## WVLuO₆ in Pna2₁, no. 33
r2SCAN+U results
B0: 181 GPa

## zincblende ZnPo
r2SCAN results
B0: 42 GPa

## Mg5SiAs2 in R-3m
r2SCAN results
B0: 58 GPa

## Mo₇La₇O₃₀ in P-1, no. 2
r2SCAN+U results
B0: 118 GPa

## Bi₃NaS₅ in P-1, no. 2
r2SCAN+rVV10 results
B0: 39 GPa

## RuSi in Pnma, no. 62
r2SCAN results
B0: 238 GPa

## MoAlB MAB phase in Cmcm
r2SCAN results
B0: 225 GPa
lab value: bulk modulus 232.9 GPa (layered orthorhombic MoAlB, ceramic, 300 K, resonant ultrasound spectroscopy)

## V₃Tl₅O₁₂ in C2/c, no. 15
r2SCAN+U results
B0: 65 GPa